Calculated properties

C54 TiSi2 (Fddd) was studied in DFT-HSE06, where its E_form equals -0.56 eV/atom. In experiments on it, the formation enthalpy is -160 kJ/mol (mass spectrometry).